Task: estimate the MACE-MPA-0 (machine-learned potential) result for ordered In0.5Al1.5O3 (R3, #146) ((10-10) biaxial strain, ε = +1.5%).
Answer: E(ε) − E(0) 5.038 meV atom⁻¹ and average in-plane stress (tensile positive) 5.390 GPa

Task: estimate the PW91 result for YCuCoP2 (I-4m2) (-3% uniaxial strain along [001]).
Answer: density of states N(E) averaged over approximately E_F ± 0.2 eV 0.351 states/eV per atom

Experimentally, GaSb (F-43m) has a shear modulus of 34.2 GPa (isotropic average of measured elastic constants), a Young's modulus of 85 GPa (polycrystal, 298 K), a C11 of 88.5 GPa (cubic, 298 K), a C12 of 40.4 GPa (ZnS type, single crystal, adiabatic), a C44 of 43.3 GPa (zincblende, single crystal) and a Poisson's ratio of 0.3 (sphalerite).
Q: What does RPBE+D3 give for zinc blende GaSb (F-43m, #216) (remark: doubtful)?
A: The G_VRH is 28.99 GPa, the aggregate Young's modulus Y (VRH) is 72.43 GPa, the stiffness matrix element C11 is 74.82 GPa, the stiffness matrix element C12 is 34.77 GPa, the stiffness matrix element C44 is 37.16 GPa and the ν_H is 0.249.

Q: What does CHGNet 0.3.0 (machine-learned potential) give for beta-Cu2P2O7 ((100) biaxial strain, ε = -0.5%) (remark: not the ground state)?
A: The E(ε) − E(0) is 0.194 meV atom⁻¹ and the average in-plane stress (tensile positive) is -0.520 GPa.

Task: estimate the MEAM (force field) result for MnFeCo6 (P4/mmm, #123) (remark: without LO-TO splitting).
Answer: highest Γ-point phonon frequency 274 cm⁻¹

Q: What does PBE give for NiCuIn4 (I422, #97) (same cell size and shape as AgCuIn4)?
A: The mean NN distance is 2.860 angstrom and the Ni-site bond length averaged over the 10 nearest neighbours is 2.876 angstrom.

Q: What does PET-OMAD-S (machine-learned potential) give for FeCoAs2 (Pmn21, #31) ((001) biaxial strain, ε = +2.4%)?
A: The E(ε) − E(0) is 13.76 meV atom⁻¹ and the average in-plane stress (tensile positive) is 6.916 GPa.

Q: What does LAK give for K2ThF6 (P-62m, #189)?
A: The average volume per atom is 15.7 Å3/atom.